Simulation summary

- Mn2CoIn (space group F-43m): r²SCAN+rVV10 (remark: not the ground state) net moment 2.07 μB per atom [measured: saturation moment per atom = 0.475 μB (polycrystal, 5 K, SQUID)]
- ZnIrBa2O6 (space group Fm-3m), external pressure of 3 GPa: DFT (PBEsol) (remark: not the ground state; doubtful: two programs disagree under PBEsol) net moment 0.26 μB per atom
- GaMnGe (space group P4/nmm): GAM net moment 1.05 μB per atom [measured: saturation moment per atom = 0.553 μB (Cu2Sb type)]
- NiCo2Au3O6 (space group C2/m): PBEsol+SOC (remark: not the ground state) net moment 0.09 μB per atom
- AlCu2Mo (space group P6_3/mmc): PBEsol+SOC net moment 0.22 μB per atom
- Au5Mn (space group P-62m): DFT-LDA net moment 0.71 μB per atom
- NiAg3 (space group C2/m): DFT (PBEsol) net moment 0.05 μB per atom
- Ga2Ti3 (space group R-3m): PBEsol+SOC net moment 0.21 μB per atom